Computed values

PBEsol gives orthorhombic gersdorffite (nickel arsenic sulfide) a bulk modulus of 131 GPa.
r²SCAN+SOC gives Cd4SnS5 (I4/mmm) a density of states within about 0.2 eV of the Fermi level of 0.084 states/eV per atom.
r²SCAN-L predicts that the point defect V_Ca^{0} in CaRuCoSi2 (I-4m2) (25-atom supercell, referenced to the pure elements) (remark: doubtful: it includes the strain energy of another functional's geometry) has a formation energy of 3.49 eV.
TM gives PbVO3Cl (Pnma) a calculated smallest direct gap of 2.334 eV. When it is measured, the band gap is 2.25 eV (powder, diffuse reflectance).